First-principles data

Tl2PdHgF6 in C2/m was studied in DFT (PBEsol), where its electron band mass equals 1.33 m_e.

Within DFT (PBEsol), ordered Cd0.2Zn0.8Te in P3m1 (-1% equibiaxial strain in (0001)) is found to have a ΔE vs. the undeformed cell of 1.767 meV atom⁻¹ and a mean in-plane normal stress in the tension-positive convention of -0.986 GPa.

CdHg2ZnTe2S2 in Cm was studied in rev-vdW-DF2, where its E_f equals -0.33 eV atom⁻¹.

KCs2P in Fm-3m was studied in DFT (PBEsol) (remark: without LO-TO splitting), where its top zone-centre optical mode equals 121 cm-1.

ZrTi2InB in P4/mmm was studied in hybrid DFT (HSE06), where its K0 equals 134 GPa.

Within DFT (r2SCAN), NaSr2RbCl6 in R3 is found to have a cell volume per atom of 32.2 Å^3/atom.

Within DFT (r2SCAN), LiGaSTe in Cc is found to have a calculated lowest direct bandgap of 2.590 eV.

Within MACE-MPA-0 (machine-learned potential), Co2PdAl3 in P4/mmm is found to have an elastic stiffness constant C44 of 104.1 GPa, an isotropic Poisson ratio (VRH) of 0.306, a longitudinal sound speed in the polycrystalline material of 6.489 km/s, a transverse elastic wave velocity in the polycrystal of 3.431 km/s and a Debye temperature from elastic constants of 492.2 K.

Within MACE-MPA-0 (machine-learned potential), Mo2IrRh in P4/mmm (+2.4% biaxial strain in the (001) plane, other dimensions held) is found to have a lowest zone-centre optic mode frequency (negative when imaginary) of 50.55 cm-1.

Within r²SCAN+D3(BJ), ordered Ga0.8In0.2N in Immm is found to have a directionally averaged hole effective mass (harmonic mean) of 0.613 m_e.

Within DFT (LDA), Ti4RhPd in P4/mmm (remark: doubtful: it includes the strain energy of another functional's geometry) is found to have an E_f of -0.54 eV atom⁻¹.

zircon-type YVO4 was studied in DFT (r2SCAN), where its cell volume per atom equals 13.3 Å^3/atom. When it is measured, the volume is 13.28 Å³/atom (diffraction).

Within HSE06+D3(BJ), TeBiI in P3m1 is found to have a calculated energy gap of 1.71 eV. In experiments on it, the optical gap is 0.45 eV (295 K, indirect edge, includes participating phonon energy, absorption edge).

Ba2SrSO6 in Fm-3m was studied in HSE06+BSE, where its exciton binding energy (lowest direct state) equals 0.664 eV and its real part of the complex refractive index at 589 nm with excitonic effects equals 2.044.

ordered Ge0.2Si0.8 in I-4m2 was studied in evGW@r²SCAN, where its calculated lowest direct bandgap equals 1.146 eV.

BaCaAs12 in Pm was studied in hybrid DFT (HSE06), where its calculated energy gap equals 0.00 eV.

In2Ga3P3As2 in R3m (+0.5% biaxial strain in the (11-20) plane) was studied in DFT (r2SCAN), where its cell volume per atom equals 23.6 Å^3/atom.

VNbWC3 in I4mm (+0.5% [100] uniaxial strain) was studied in r²SCAN+SOC, where its average DOS within approximately ±0.2 eV of the Fermi level equals 0.460 states/eV per atom, its ΔE vs. the undeformed cell equals 0.369 meV atom⁻¹ and its uniaxial stress (tension positive) equals 2.336 GPa.

Within MS-B86bl, TiMoSiC3 in P3m1 is found to have an E_f of 0.12 eV atom⁻¹.

α-Ta2C in P-3m1 (+0.8% equibiaxial strain in (11-20)) was studied in hybrid DFT (HSE06), where its average DOS within approximately ±0.2 eV of the Fermi level equals 0.206 states/eV per atom, its ΔE vs. the undeformed cell equals 2.693 meV atom⁻¹ and its mean in-plane normal stress in the tension-positive convention equals 4.111 GPa.

Within MS1, CoRhAg2Te8 in C2/m is found to have an E_f of -0.23 eV atom⁻¹.

Ta2WSi6 in C222 was studied in DFT (r2SCAN), where its electrical resistivity at 300 K equals 42.9 uOhm cm.

In3GaAsN2Sb in Cm was studied in DFT (PBEsol), where its cell volume per atom equals 20.9 Å^3/atom.

Within DFT (r2SCAN), ordered Cd0.75Hg0.25Te in R3m is found to have a calculated energy gap of 0.53 eV. As measured, Cd0.75Hg0.25Te (alloy, F-43m) has an optical gap of 1.03 eV (film, electrodeposited, annealed at 300 C, optical absorption).